DFT results

| formula | symmetry | theory | remark | result | measured |
|---|---|---|---|---|---|
| La2GaAl2Sn | P-6m2 | PET-MAD-S 1.6 (machine-learned potential) | - | shear modulus (Hill average) 35.91 GPa; Young's modulus (Hill average) 91.74 GPa; elastic constant C11 126.5 GPa; elastic constant C12 49.80 GPa; elastic constant C13 49.66 GPa; elastic constant C33 81.54 GPa | - |
| rock-salt ZnS | Fm-3m | MACE-MPA-0 (machine-learned potential) | - | shear modulus (Hill average) 46.26 GPa; Young's modulus (Hill average) 117.4 GPa; elastic constant C11 131.4 GPa; elastic constant C12 61.01 GPa; elastic constant C44 55.53 GPa; Poisson's ratio (Hill average) 0.269 | ZnS (F-43m): shear modulus 30.9 GPa (isotropic average of measured elastic constants); ZnS (phase not stated): Young's modulus 74.5 GPa (FLIR grade); ZnS (sphalerite, F-43m): Poisson's ratio 0.29 (CVD material) |
| SiO2 | P21 | PBEsol | - | shear modulus (Hill average) 25.72 GPa; Young's modulus (Hill average) 51.80 GPa; Poisson's ratio (Hill average) 0.007; longitudinal speed of sound in a polycrystal 4.901 km/s; transverse speed of sound in a polycrystal 3.453 km/s | SiO2 (amorphous): shear modulus 32 GPa (293 K), Young's modulus 73 GPa (bulk), Poisson's ratio 0.17, transverse speed of sound 3.75 km/s (approximate); SiO2 (quartz, P3121): longitudinal speed of sound 6.05 km/s (isotropic average) |
| YbAu3B2 | P6/mmm | MACE-MPA-0 (machine-learned potential) | doubtful: it relaxed to a cell whose proportions differ from the given one's by over 8% | shear modulus (Hill average) 24.24 GPa; Young's modulus (Hill average) 68.04 GPa; elastic constant C11 122.7 GPa; elastic constant C12 99.02 GPa; elastic constant C13 115.5 GPa; elastic constant C33 210.1 GPa | - |
| InCr4NiSe8 | F-43m | MACE-MPA-0 (machine-learned potential) | - | shear modulus (Hill average) 23.27 GPa; Young's modulus (Hill average) 62.37 GPa; elastic constant C11 88.62 GPa; elastic constant C12 53.32 GPa; elastic constant C44 27.99 GPa; Poisson's ratio (Hill average) 0.340 | - |
| Pt2Ga | P63/mmc | PET-OMat-S (machine-learned potential) | - | shear modulus (Hill average) 29.23 GPa; Young's modulus (Hill average) 83.52 GPa; elastic constant C11 258.7 GPa; elastic constant C12 231.2 GPa; elastic constant C13 130.9 GPa; elastic constant C33 269.2 GPa | - |
| Sc5As4Te | Immm | PET-OMat-S (machine-learned potential) | - | shear modulus (Hill average) 50.05 GPa; Young's modulus (Hill average) 124.3 GPa; Poisson's ratio (Hill average) 0.242; longitudinal speed of sound in a polycrystal 5.421 km/s; transverse speed of sound in a polycrystal 3.162 km/s; elastic Debye temperature 374.8 K | - |
| AgCu4NiBi2 | Pm | PET-OMat-S (machine-learned potential) | - | shear modulus (Hill average) 25.21 GPa; Young's modulus (Hill average) 69.21 GPa; Poisson's ratio (Hill average) 0.373; longitudinal speed of sound in a polycrystal 3.466 km/s; transverse speed of sound in a polycrystal 1.562 km/s; elastic Debye temperature 204.6 K | - |